Computed values

Ir8Lu3MgSc4 [Pm-3m, cubic] by r2SCAN meta-GGA → intrinsic resistivity at 300 K 2.7 μΩ·cm
Be2Ge3O8 [C2/m, monoclinic], temperature: 300 by Boltzmann equation in PET-MAD, on a structure that the potential relaxed and DFT didn't → coherence fraction κC/κL at 300 K (MLIP, BTE) 1.00 %, relative contribution of four-phonon processes to the scattering of heat-carrying modes at 300 K, from the Boltzmann transport equation with a machine-learned potential 3.0 %, mean free path above which phonons carry half of the heat at 300 K (Boltzmann transport, machine-learned potential) 89.8 nm, lattice thermal conductivity along the a axis at 300 K from the Boltzmann transport equation with a machine learning interatomic potential 22.48 W/(m·K), phononic thermal conductivity κph parallel to the crystallographic b axis at 300 K from the BTE with a machine learning potential (MLP) 48.80 W/(m·K), lattice thermal conductivity along the c axis at 300 K (BTE, MLIP) 33.38 W/(m·K)
GeMg2Te4 [Pnma, orthorhombic] by HSE06 hybrid DFT → calculated energy band gap 1.14 eV
NbP5Sc4 [P63/mmc, hexagonal] by r2SCAN meta-GGA → calculated density 3.93 g/cm³, cohesive energy 5.49 eV per atom, electronic DOS g(EF) 0.091 per eV per atom
As10Ru4Sb2Th [C2/m, monoclinic], carriers: holes, per-atom: 0.05 by r2SCAN meta-GGA → r2SCAN Tc for p-type doping of 0.05 holes per atom 1.7 K, r2SCAN-based critical temperature for superconductivity in anisotropic theory under p-type doping of 0.05 holes per atom 1.8 K, e-ph coupling parameter for 0.05 doped holes per atom using the r²SCAN functional 0.49, r2SCAN logarithmically averaged phonon energy ħω_log at a doping of 0.05 holes per atom 15.7 meV
Cl4CuPt [Pbam, orthorhombic] by r²SCAN+rVV10 → formation energy -0.65 eV per atom
Lu6BeI12 [R-3] by r2SCAN meta-GGA → magnetic moment 0.00 μB per atom
HgSe2 [P3121], temperature: 300 by derived from AMSET without the carriers' screening of phonons (r²SCAN's bands fitted to HSE06's, with spin-orbit coupling), and from the phonons' Boltzmann equation (r²SCAN+rVV10) → figure of merit zT at 600 K and optimal electron doping, with κl scaled from its 300 K value 1.20
niccolite (AsNi), spin-orbit: if heavy by r2SCAN meta-GGA → electrical resistivity due to phonon scattering at 300 K in the direction of highest conductivity (r²SCAN plus any spin-orbit coupling correction) 14.54 μΩ·cm, maximum-to-minimum directional resistivity ratio from r2SCAN with any spin-orbit coupling correction 1.03, r2SCAN Ziman electron-phonon resistivity at 77 K, SOC-corrected where applicable 2.67 μΩ·cm, phonon-limited TCR at 300 K (r2SCAN, including any SOC correction) 0.354 % per K, τ_Drude (300 K, r2SCAN, SOC-corrected where applicable) 7.6 fs, ħω_p (r2SCAN, incl. any SOC correction) 6.64 eV
B4BeCr3Si [Imm2, orthorhombic] by linear response in r²SCAN → EPC constant λ calculated with r2SCAN 0.41
MgAl2SiP4 [I-4] by r²SCAN+rVV10 → magnetic moment 0.00 μB per atom
InS2Sc [R-3m, rhombohedral] by G0W0 from r²SCAN → G0W0 Fermi surface complexity factor for holes 1.7, mh* (G0W0, lightest direction) 0.15 m_0, G₀W₀ quasiparticle hole mass in the direction of largest mass 0.88 m_0, assured Nv*K* for holes from single-shot GW 1.7, assured G0W0 hole DOS effective mass 0.49 m_0
Cl9NaTi2 [P63/m, hexagonal] by r²SCAN+U+rVV10 → calculated density 2.44 g/cm³, signed distance to the hull of all other phases (positive above) 10 meV atom⁻¹
chalcopyrite AgAlS2 by HSE06 hybrid DFT → calculated lowest direct bandgap 3.16 eV, calculated SOC-corrected band gap 3.12 eV, calculated density 3.86 g/cm³, signed distance to the hull of all other phases (positive above) -93 meV atom⁻¹ [experimental value: band gap = 3.13 eV (chalcopyrite), density = 3.94 g/cm³ (chalcopyrite)]
Ag2FNb3S5 [P63cm, hexagonal] by r²SCAN+rVV10 → V/N 19.7 Å³ per atom
Lu3Se2Sn [Immm, orthorhombic] by r2SCAN meta-GGA → r2SCAN resistivity of a square wire of width 8 nm at 300 K 36.3 μΩ·cm
NaO6PbSbSn [R3, rhombohedral] by r²SCAN+rVV10 → calculated density 7.53 g/cm³, signed distance to the hull of all other phases (positive above) 76 meV atom⁻¹, cohesive energy 4.47 eV per atom
Al3LiSb2Sn [Imm2, orthorhombic] by r2SCAN meta-GGA → calculated density 4.06 g/cm³, signed distance to the hull of all other phases (positive above) 46 meV atom⁻¹, cohesive energy 3.18 eV per atom
Hg2AsP3 [P21], temperature: 600, bands: hse06, carriers: holes, doping: 19 by r²SCAN's bands fitted to HSE06's (with spin-orbit coupling) → HSE06+SOC band gap of the bands used 1.54 eV
α-SnSe [Pnma] by r²SCAN+rVV10 → V/N 26.9 Å³ per atom [experimental value: SnSe (Fm-3m): volume = 27.27 Å³/atom (diffraction)]
CaCu4Zn2 [Pnma, orthorhombic] by r2SCAN meta-GGA → formation energy -0.14 eV per atom
Cu6ZnGe2 [P-62m] by r²SCAN, for the best-conducting or the mean polarisation → lowest plasmon energy (best-conducting or mean polarization) 14.64 eV
N4Si2V [P63/mmc, hexagonal] by r²SCAN+rVV10 → shear elastic modulus 91 GPa, E-modulus 222 GPa
CaNbO4Ta [Pma2, orthorhombic], temperature: 300, mass of: Ta, mass: 93.0 by Boltzmann equation in PET-MAD, on a structure that the potential relaxed and DFT didn't, with Ta's mass set to 93 → average lattice thermal conductivity at 300 K from the Boltzmann transport equation (machine-learned potential, mass of one element changed) 21.76 W/(m·K), average κL at 300 K without isotope scattering (MLIP, BTE, one element's mass altered) 22.00 W/(m·K), phonon ⟨Γ/ω⟩ at 300 K (MLIP, BTE, modified mass for one element) 0.60 %, wave-like tunneling fraction of κL at 300 K from the Boltzmann transport equation with a machine learning potential and one element's atomic mass altered 1.54 %, Γ_4ph/Γ_total of heat-carrying modes (300 K, MLIP-based BTE, modified mass for one element) 3.8 %, mean free path Λ50 at which the normalized cumulative κ_lat reaches 0.5 (BTE with an ML potential, one element's mass modified, T = 300 K) 71.2 nm
cubic In2S4Zn [Fd-3m, cubic], temperature: 300, grain: 20 by Boltzmann equation in r²SCAN+rVV10 → directionally averaged lattice thermal conductivity κL at 300 K from the r2SCAN phonon BTE 7.24 W/(m·K), lattice thermal conductivity along the least conductive direction at 300 K (BTE, r2SCAN) 7.24 W/(m·K), ratio of κL in the most conductive direction to that in the least conductive at 300 K (Boltzmann transport, r²SCAN) 1.00, r2SCAN Boltzmann-equation mean phonon linewidth relative to frequency at 300 K 2.39 %, Wigner coherence term as a fraction of the total lattice thermal conductivity at 300 K (r2SCAN, Boltzmann transport) 4.97 %, orientationally averaged lattice contribution to the thermal conductivity for a crystallite size of 20 nm at 300 K (vdW-corrected r2SCAN) 1.71 W/(m·K)
MgNa2Te2 [Cmc21, orthorhombic] by r2SCAN meta-GGA → bulk modulus B0 21 GPa
Al2Cu13S16Sn [I-42m, tetragonal] by r2SCAN meta-GGA → spectral width of the transparent region above the lowest plasmon frequency 0.00 eV, width of the photon-energy interval showing hyperbolic behaviour 0.00 eV, chroma √(a*² + b*²) 16, CIELAB L* 36, a* (+ red, − green) 15, b* value -2
Al4CaN10Ti5 [P3m1, trigonal] by r2SCAN meta-GGA → bulk modulus B0 233 GPa
KS3U [Pnma, orthorhombic] by r²SCAN with independent particles and HSE06's gap, at long wavelengths → Δn(ω→0) in the IPA 0.016, long-wavelength refractive index (IPA) 2.75
B4Hf2NZr [R-3m, rhombohedral] by r2SCAN meta-GGA → calculated density 10.00 g/cm³, signed distance to the hull of all other phases (positive above) 45 meV atom⁻¹, cohesive energy 7.26 eV per atom, electronic DOS g(EF) 0.18 per eV per atom
AlLaN2 [C2/c, monoclinic] by HSE06 hybrid DFT → electronic part of the relative permittivity (εel) 5.92, lowest Γ-point optical vibrational wavenumber 54 1/cm, highest zone-centre phonon wavenumber with the longitudinal-optical (LO) correction 910 1/cm
TiZr [P-6m2, hexagonal] by r²SCAN, from the Fermi surface → direction-averaged plasma frequency 2.74 eV